Computed values

| crystal | symmetry | system | experimental value | functional | cell volume per atom [Å³ per atom] |
|---|---|---|---|---|---|
| Sr₂IrPdO₆ | I4/m, #87 | - | - | PET-OMat-S (machine-learned potential) | 13.3 |
| CsCl-type RuSi | Pm-3m, #221 | - | - | PET-OMat-S (machine-learned potential) | 12.7 |
| Li₂InPb | Fm-3m, #225 | +2% biaxial strain in the (001) plane | - | r2SCAN meta-GGA | 20.9 |
| Ba₂ZrSnO₆ | Fm-3m, #225 | at 4 GPa | - | GGA-PBEsol | 14.0 |
| In₈TeSSe₆ | Cm, #8 | -1.6% biaxial strain in the (100) plane | - | PET-MAD-S 1.6+D3(BJ) (machine-learned potential) | 29.0 |
| ordered In₀.₅Al₀.₅Sb | P-4m2, #115 | - | - | WC | 31.7 |
| Al₄PbSi | R3m, #160 | - | - | GGA-PBEsol | 20.5 |
| SnAsGe₂ | Pmm2, #25 | at 2 GPa | - | GGA-PBEsol | 20.3 |
| Ga₅PAs₃Sb | Cm, #8 | - | - | GFN1-xTB (tight binding) | 24.6 |
| Tl₂Ga₂SeTe₃ | Pmm2, #25 | at 4.5 GPa | - | r2SCAN meta-GGA | 26.0 |
| SrMnSbF | P4/nmm, #129 | -1.5% uniaxial strain along [001] | - | GGA-PBEsol | 20.6 |
| ordered TiS₁.₅Se₀.₅ | Cm, #8 | - | - | PBE+D3(BJ) | 18.8 |
| K₂MnCrF₇ | Imma, #74 | - | - | PBE+U | 15.7 |
| Zr₁₀AlPb₆Sn | P-31m, #162 | - | - | r2SCAN meta-GGA | 22.7 |
| LiPtIn2 | Fm-3m | - | - | GGA-PBE | 18.2 |
| SrZrNi₄P₄ | C2/m, #12 | at 3 GPa | - | GGA-PBEsol | 13.4 |
| ordered Ta₀.₅Nb₀.₅C | P4/mmm, #123 | - | - | TPSS | 11.2 |
| 211 MAX phase V₂AlC | - | at 3 GPa | - | r2SCAN meta-GGA | 11.6 |
| CoTi2P2Cl2 | Cm | - | - | GGA-PBEsol | 16.9 |
| TaTiN₂ | Imm2, #44 | - | - | PET-OMat-S (machine-learned potential) | 10.4 |
| B2 TiZn | Pm-3m, #221 | - | - | SevenNet-0 (machine-learned potential) | 15.6 |
| ordered Ge₀.₂₅Si₀.₇₅O₂ | C2/m, #12 | +2% biaxial strain in the (100) plane | - | PET-MAD-S 1.6 (machine-learned potential) | 8.3 |
| Al₆PAs₅ | Pm, #6 | -3% biaxial strain in the (001) plane | - | PET-OMat-S (machine-learned potential) | 22.1 |
| W₂Nb₂Se₇Te | Pm, #6 | +3% biaxial strain in the (001) plane | - | PBE+D3(BJ) | 21.9 |
| B2NP | P-3m1 | - | - | rVV10 | 8.0 |
| Nb₃Cr₂FeB | Fd-3m, #227 | - | - | GGA-PBE | 14.0 |
| Mg₃SnSe₂Te₂ | Pmmm, #47 | +2.25% uniaxial strain along [001] | - | PET-OMAD-S (machine-learned potential) | 24.8 |
| Mg₂CdZnO₄ | R3m, #160 | at 4.5 GPa | - | GGA-PBE | 10.4 |
| GeBi₂Se₂Te₂ | I-4m2, #119 | at 4 GPa | - | GGA-PBE | 29.4 |
| VOF₃ | Pnc2, #30 | -0.75% biaxial strain in the (100) plane | unstrained VOF3 (P21/c): volume = 13.02 Å³/atom (183 K, diffraction) | PBE+D3(BJ) | 13.6 |
| Ta5NbN6 | Pmm2 | - | - | rev-vdW-DF2 | 10.8 |
| Zr₂CS MAX phase | - | - | volume = 15.12 Å³/atom (diffraction) | MACE-MPA-0 (machine-learned potential) | 15.5 |